DFT results

MEAM (force field) run on MnFeNi2 [Pmmm] (remark: not the ground state) finished: G_Hill = 69.28 GPa, Hill-averaged Young's modulus = 183.4 GPa
LDA run on K2SnGeCl6 [Pm], -1.5% biaxial strain in the (100) plane (remark: doubtful) finished: directional harmonic mean hole mass ⟨1/mh*⟩⁻¹ = 1.220 m_e
GGA-PBEsol run on ZnCdC2O6 [R-3] finished: D_calc = 4.805 g cm⁻³, ⟨dNN⟩ = 1.472 angstrom, lattice constant a = 4.791 angstrom, unit cell dimension c = 15.53 angstrom, mean bond length between the Zn site and its 6 nearest neighbours = 2.095 angstrom
HSE06@PBE run on Ga2Al3P5 [Imm2] finished: calculated electronic band gap = 2.3 eV
HSE06 run on WMoS4, sheet, +0.5% biaxial strain in its plane finished: electron affinity = 4.1 eV
LDA run on MgHfZr2 [Pmm2], pressurized to 8 GPa finished: calculated electronic band gap = 0.0 eV
GGA-PBEsol run on cubic Laves phase HfV2 finished: mean density of states in a window of roughly ±0.2 eV centred on EF = 2.106 states/eV per atom
GGA-PBE run on barium titanate (BaTiO3) [Amm2], -2.4% (001) biaxial strain finished: E(ε) − E(0) = 15.68 meV atom⁻¹, ⟨σ∥⟩ (tension positive) = -8.098 GPa
rev-vdW-DF2 run on ordered SnS1.5Te0.5 [P3m1], (0001) in-plane biaxial strain of +2.4%, no out-of-plane cell relaxation finished: mean density of states in a window of roughly ±0.4 eV centred on EF = 0.248 states/eV per atom
GGA-PBEsol run on CaNiO2 [R-3m] finished: net spin moment = 0.5 μ_B/atom
PBE0 run on KAlTe2 [I4/mcm], (001) in-plane biaxial strain of +2%, no out-of-plane cell relaxation finished: calculated electronic band gap = 3.1 eV
GGA-PBEsol run on spinel ZnSc2S4 finished: average electron effective mass = 0.24 m_e
GGA-PBEsol run on ordered ZnSe0.5Te0.5 [P3m1] finished: bulk modulus B = 56 GPa
SevenNet-l3i5 (machine-learned potential) run on CuAuNiGa [F-43m] finished: enthalpy of formation = -0.1 eV per atom
GLLB-SC run on molybdenum trioxide (MoO3), isolated sheet, biaxial in-plane strain ε = -0.75% finished: average electron effective mass = 0.59 m_e
HSE06@PBE run on α-silicon nitride, (0001) in-plane biaxial strain of +1%, no out-of-plane cell relaxation finished: calculated electronic band gap = 5.9 eV [experiment: unstrained Si3N4 (P31c): optical gap = 5.6 eV (powder, diffuse reflectance edge)]
GFN1-xTB (tight binding) run on ZrTi3O8 [C222], +1% uniaxial strain along [001] (remark: doubtful) finished: average electron effective mass = 1.27 m_e
SevenNet-l3i5 (machine-learned potential) run on In3AlP2As2 [R3m] finished: volume per atom = 26 Å^3/atom
PBE+D3(BJ) run on ordered NbMoS2.5Se1.5 [P3m1] finished: enthalpy of formation = -0.9 eV per atom
optB86b-vdW run on Cs2MoNaF6 [Fm-3m], -1.2% (111) biaxial strain finished: net spin moment = 0.3 μ_B/atom
r²SCAN+D3(BJ) run on GaAlP2 [P3m1] finished: average electron effective mass = 0.35 m_e
PET-MAD-S 1.6 (machine-learned potential) run on ordered PbS0.5Se0.5 [R-3m] finished: frequency of the lowest Γ-point optical mode (negative values denote imaginary frequencies) = 45.90 1/cm
r²SCAN run on Au4Cd [R-3m] finished: mean density of states in a window of roughly ±0.2 eV centred on EF = 0.283 states/eV per atom
GGA-PBE run on tantalum nitride (TaN) [P6_3/mmc], with the lattice vectors of ZrN (remark: doubtful) finished: average vF = 4.951 10⁵ m/s
GGA-PBE run on PbSn [P3m1] finished: volume per atom = 34 Å^3/atom
r²SCAN run on ZrGeSiO6 [P2] finished: lattice constant a = 5.312 angstrom, length of lattice vector b = 6.124 angstrom, unit cell dimension c = 5.650 angstrom, D_calc = 2.918 g cm⁻³, ⟨dNN⟩ = 1.693 angstrom, lattice angle β of the conventional cell = 116.9 °
GGA-PBE run on cubic perovskite strontium zirconate, +1% (111) biaxial strain finished: directional harmonic mean hole mass ⟨1/mh*⟩⁻¹ = 1.312 m_e, E(ε) − E(0) = 2.340 meV atom⁻¹, ⟨σ∥⟩ (tension positive) = 2.690 GPa
SevenNet-l3i5 (machine-learned potential) run on ZrAuSiAs [P4/nmm] finished: volume per atom = 18 Å^3/atom
SevenNet-l3i5 (machine-learned potential) run on Si8C5Ge3 [Pm], pressurized to 5 GPa finished: volume per atom = 13 Å^3/atom
PET-MAD-S 1.6 (machine-learned potential) run on BaHfSiCl [R3m] finished: enthalpy of formation = -0.9 eV per atom
GGA-PBEsol run on HfGe3Si2N8 [Pm] finished: calculated electronic band gap = 2.2 eV
rSCAN run on perovskite potassium zinc fluoride (remark: doubtful) finished: directional harmonic mean hole mass ⟨1/mh*⟩⁻¹ = 1.135 m_e